TiTa6V12WS38 (space group P3); r2SCAN; maximum local moment m_max 1.59 Bohr magnetons; saturation magnetic polarisation Js 0.00 T
MnO8S2 (space group P-3); r2SCAN+U+rVV10 (remark: the magnetic order is undecided); maximum local moment m_max 2.67 Bohr magnetons; saturation magnetic polarisation Js 0.27 T; lowest energy among non-FM spin configurations, referenced to FM 0.0 meV per magnetic atom
Ba16LaCu7TaTe7O48 (space group P2/m); r2SCAN+U (remark: the magnetic order is undecided); maximum local moment m_max 0.72 Bohr magnetons; saturation magnetic polarisation Js 0.01 T; lowest energy among non-FM spin configurations, referenced to FM -12 meV per magnetic atom
Br6Cu2Re (space group Pnn2); r2SCAN+rVV10; maximum local moment m_max 1.86 Bohr magnetons; saturation magnetic polarisation Js 0.00 T; lowest energy among non-FM spin configurations, referenced to FM -24 meV per magnetic atom
C4Mn8Sn (space group I4/m); r2SCAN; maximum local moment m_max 2.53 Bohr magnetons; saturation magnetic polarisation Js 1.66 T; abs(P(EF)) 35 %; lowest energy among non-FM spin configurations, referenced to FM 57 meV per magnetic atom
V13S24 (space group C2/m); r2SCAN; maximum local moment m_max 1.87 Bohr magnetons; saturation magnetic polarisation Js 0.30 T; abs(P(EF)) 100 %; lowest energy among non-FM spin configurations, referenced to FM 6 meV per magnetic atom
Co3SbSe2Te3 (space group P21); r2SCAN; maximum local moment m_max 1.23 Bohr magnetons; lowest energy among non-FM spin configurations, referenced to FM 24 meV per magnetic atom
Ba7CaCu4Ir4O24 (space group P2); r2SCAN+U; maximum local moment m_max 1.10 Bohr magnetons; saturation magnetic polarisation Js 0.00 T; lowest energy among non-FM spin configurations, referenced to FM -25 meV per magnetic atom
MnPRh (space group P-62m); r2SCAN; maximum local moment m_max 3.66 Bohr magnetons; saturation magnetic polarisation Js 0.00 T; abs(P(EF)) 0.00 %; lowest energy among non-FM spin configurations, referenced to FM -8 meV per magnetic atom [experiment: saturation moment per atom = 1.067 μB (single crystal, 2 K, SQUID magnetometry)]
Cu3O6Ru (space group R-3); r2SCAN; maximum local moment m_max 1.20 Bohr magnetons; saturation magnetic polarisation Js 0.12 T; abs(P(EF)) 93 %; lowest energy among non-FM spin configurations, referenced to FM 33 meV per magnetic atom
GaCrMo2O8 (space group Immm); r2SCAN; maximum local moment m_max 2.24 Bohr magnetons; saturation magnetic polarisation Js 0.00 T; lowest energy among non-FM spin configurations, referenced to FM -19 meV per magnetic atom
HfScZn4 (space group F-43m); r2SCAN; maximum local moment m_max 0.52 Bohr magnetons; saturation magnetic polarisation Js 0.21 T; abs(P(EF)) 38 %; lowest energy among non-FM spin configurations, referenced to FM 25 meV per magnetic atom
CoGe4Ni3Zr4 (space group P-43m); r2SCAN; maximum local moment m_max 1.10 Bohr magnetons; saturation magnetic polarisation Js 0.06 T; abs(P(EF)) 91 %; lowest energy among non-FM spin configurations, referenced to FM 14 meV per magnetic atom
Lu3GeV8O24 (space group P1); HSE06; maximum local moment m_max 0.75 Bohr magnetons; saturation magnetic polarisation Js 0.00 T; lowest energy among non-FM spin configurations, referenced to FM -3 meV per magnetic atom
Ba10La2Cu3O6N6 (space group C2/m); r2SCAN (remark: the magnetic order is undecided); maximum local moment m_max 0.11 Bohr magnetons; saturation magnetic polarisation Js 0.02 T; abs(P(EF)) 84 %
W5MnC6 (space group P-62m); r2SCAN; maximum local moment m_max 0.95 Bohr magnetons; saturation magnetic polarisation Js 0.00 T; abs(P(EF)) 0.00 %; lowest energy among non-FM spin configurations, referenced to FM -5 meV per magnetic atom
La2CrRuO6 (space group P21/c); r2SCAN; maximum local moment m_max 2.33 Bohr magnetons; saturation magnetic polarisation Js 0.19 T; lowest energy among non-FM spin configurations, referenced to FM -27 meV per magnetic atom
Co2ScSi2Zr (space group Pmc21); r2SCAN; maximum local moment m_max 1.02 Bohr magnetons; saturation magnetic polarisation Js 0.00 T; abs(P(EF)) 0.00 %; lowest energy among non-FM spin configurations, referenced to FM -35 meV per magnetic atom
Ti4W6O25 (space group Cmc21); r2SCAN+U; maximum local moment m_max 0.68 Bohr magnetons; saturation magnetic polarisation Js 0.00 T; lowest energy among non-FM spin configurations, referenced to FM -9 meV per magnetic atom
Co6Cs2In13Ni9Sb4 (space group R-3m); r2SCAN+rVV10 (remark: the magnetic order is undecided); maximum local moment m_max 1.24 Bohr magnetons; saturation magnetic polarisation Js 0.12 T; abs(P(EF)) 16 %; lowest energy among non-FM spin configurations, referenced to FM 0.0 meV per magnetic atom
Al7Hf2Ta4 (space group R-3m); r2SCAN (remark: the magnetic order is undecided); maximum local moment m_max 0.14 Bohr magnetons; saturation magnetic polarisation Js 0.03 T; abs(P(EF)) 11 %
Ba6Bi3O (space group Cmc21); r2SCAN+rVV10 (remark: the magnetic order is undecided); maximum local moment m_max 0.04 Bohr magnetons; saturation magnetic polarisation Js 0.02 T; abs(P(EF)) 66 %
Mn4Nd3Sn4 (space group Immm); r2SCAN (remark: 4f moments left out); maximum local moment m_max 4.00 Bohr magnetons; saturation magnetic polarisation Js 0.00 T; abs(P(EF)) 0.00 %; lowest energy among non-FM spin configurations, referenced to FM -108 meV per magnetic atom
HO2V (space group I4/m); PBEsol (remark: the magnetic order is undecided); maximum local moment m_max 1.40 Bohr magnetons; saturation magnetic polarisation Js 0.59 T; abs(P(EF)) 97 %; lowest energy among non-FM spin configurations, referenced to FM 3 meV per magnetic atom